Q: What does r²SCAN give for antiperovskite Ca3PN in #62?
A: The mean atomic volume is 20.9 Å³/atom.
Experiment gives Ca3PN (Pm-3m) a volume of 21.16 Å³/atom (diffraction).

Task: estimate the r²SCAN result for Fe4NiSn4 in C2/m.
Answer: mean atomic volume 17.9 Å³/atom

Q: What does r²SCAN give for Zn9C8H12Cl18 in #5?
A: The mean atomic volume is 18.8 Å³/atom.

Task: estimate the r²SCAN result for LiSr2IrO6 in #36.
Answer: mean atomic volume 12.2 Å³/atom

Task: estimate the r2SCAN+rVV10 result for MgIn4Te4 in P-3m1.
Answer: mean atomic volume 29.1 Å³/atom

Task: estimate the r²SCAN result for UHf3C4 in C2/m.
Answer: mean atomic volume 13.3 Å³/atom

Task: estimate the r²SCAN result for CuBe2AlS4 in #31.
Answer: mean atomic volume 16.4 Å³/atom

Task: estimate the r2SCAN+rVV10 result for HgGa2Se2 in #166.
Answer: mean atomic volume 26.4 Å³/atom

Q: What does r²SCAN give for Cu16Ta3Nb12WO48 in Cm?
A: The mean atomic volume is 13.7 Å³/atom.

Q: What does r²SCAN give for Na2Li8O5 in #139?
A: The mean atomic volume is 8.7 Å³/atom.

Task: estimate the r²SCAN result for NaSr4SiS4 in #111.
Answer: mean atomic volume 27.1 Å³/atom

Q: What does r²SCAN give for MgTaN2 in #194?
A: The mean atomic volume is 10.3 Å³/atom.

Q: What does r²SCAN give for MgTh2N3 in #71?
A: The mean atomic volume is 15.2 Å³/atom.

Task: estimate the r2SCAN+rVV10 result for KCa7GaSn6Te7O42 in #1.
Answer: mean atomic volume 13.5 Å³/atom

Task: estimate the r²SCAN result for MgSi2C2 in #166.
Answer: mean atomic volume 11.2 Å³/atom

Task: estimate the HSE06 result for Y6WO12 in #148.
Answer: mean atomic volume 13.4 Å³/atom
When it is measured, the volume is 13.48 Å³/atom (diffraction).